Calculated properties

Within PBEsol+D3, tetragonal RbHgF [#129] (remark: doubtful: it relaxed to a cell whose proportions differ from the given one's by over 8%; without LO-TO splitting) is found to have a top optical phonon of 215 cm-1.

Within DFT-r2SCAN, tetragonal CuAgB2S4 [#82] (+2.4% (100) biaxial strain) (remark: without LO-TO splitting) is found to have a top optical phonon of 632 cm-1.

rhombohedral NaH3N3C3O3Cl [#160] (-0.75% (0001) biaxial strain) was studied in DFT-PBEsol (remark: without LO-TO splitting), where its top optical phonon equals 3108 cm-1.

Within DFT-r2SCAN, orthorhombic SrGa2Se2Te2 [#66] (with the lattice vectors of BaGa2Se2Te2) (remark: without LO-TO splitting) is found to have a top optical phonon of 259 cm-1.

monoclinic SnPbGe3Si3 [#6] (+2% (001) biaxial strain) was studied in PET-OMAD-S (machine-learned potential) (remark: without LO-TO splitting), where its top optical phonon equals 366 cm-1.

monoclinic Lu2InSn3O6 [#12] was studied in DFT-r2SCAN (remark: without LO-TO splitting), where its top optical phonon equals 564 cm-1.

Within DFT-r2SCAN, cubic BaZrS3 [#221] (remark: without LO-TO splitting) is found to have a top optical phonon of 326 cm-1.

Within DFT-r2SCAN, LaAlSi [I41md] (remark: without LO-TO splitting) is found to have a top optical phonon of 417 cm-1. When it is measured, the highest zone-centre phonon is 422 cm⁻¹ (body-centered tetragonal, LaPtGe-type, single crystal, 300 K, polarized Raman spectroscopy).

Within HSE06+D3, CH4 [C2/c] (at 4 GPa) (remark: without LO-TO splitting) is found to have a top optical phonon of 3228 cm-1.

BaPdCdGa [R3m] (-2% uniaxial strain along [0001]) was studied in DFT-PBEsol (remark: without LO-TO splitting), where its top optical phonon equals 170 cm-1.

orthorhombic TiTaWMo [#35] was studied in EAM (force field) (remark: without LO-TO splitting), where its top optical phonon equals 270 cm-1.

Within DFT-HSE06, Nb2FePtSn2 [I-42d] (+1.5% biaxial strain in the (100) plane) (remark: without LO-TO splitting) is found to have a top optical phonon of 267 cm-1.

trigonal LaY2NC2 [#164] (+1% (0001) biaxial strain) was studied in DFT-PBEsol (remark: without LO-TO splitting), where its top optical phonon equals 452 cm-1.

Within SevenNet-0 (machine-learned potential), orthorhombic Mn2Fe2HfZrSi4 [#21] (shear strain of +1.8% between the [010] and [001] directions) (remark: doubtful: it relaxed to a cell whose proportions differ from the given one's by over 8%; without LO-TO splitting) is found to have a top optical phonon of 501 cm-1.

trigonal YCuS2 [#156] (with the lattice vectors of YCuSe2) was studied in DFT-r2SCAN (remark: without LO-TO splitting), where its top optical phonon equals 281 cm-1.

Within AM05, hexagonal WSi2 [P6222] (remark: without LO-TO splitting) is found to have a top optical phonon of 430 cm-1. Experimentally, WSi2 (I4/mmm) has a highest zone-centre phonon of 450 cm⁻¹ (film, Raman scattering).

orthorhombic Cu2ZnSiS2Se2 [#42] (at 2 gigapascals) was studied in DFT-PBEsol (remark: without LO-TO splitting), where its top optical phonon equals 465 cm-1.

Within DFT-HSE06, cubic ZnIr2Ga [#225] (with the lattice vectors of ZnCo2Ga) (remark: without LO-TO splitting) is found to have a top optical phonon of 307 cm-1.

Within DFT-r2SCAN, tetragonal Be2SnSiAs4 [#82] (remark: without LO-TO splitting) is found to have a top optical phonon of 547 cm-1.

Within BEEF-vdW, CuAu-type CuInS2 (remark: without LO-TO splitting) is found to have a top optical phonon of 281 cm-1. In the lab, CuInS2 (I-42d) shows a highest zone-centre phonon of 328 cm⁻¹ (infrared spectroscopy).

orthorhombic Ta2WNbC4 [#65] was studied in MACE-MPA-0 (machine-learned potential) (remark: without LO-TO splitting), where its top optical phonon equals 651 cm-1.

Within PET-OMAD-S (machine-learned potential), tetragonal Ti2TaBi [#123] (remark: without LO-TO splitting) is found to have a top optical phonon of 219 cm-1.

trigonal BiGaWO6 [#149] was studied in r²SCAN+D3(BJ) (remark: without LO-TO splitting), where its top optical phonon equals 799 cm-1.

Within DFT-PBEsol, tetragonal CaY2InO [#123] (remark: without LO-TO splitting) is found to have a top optical phonon of 380 cm-1.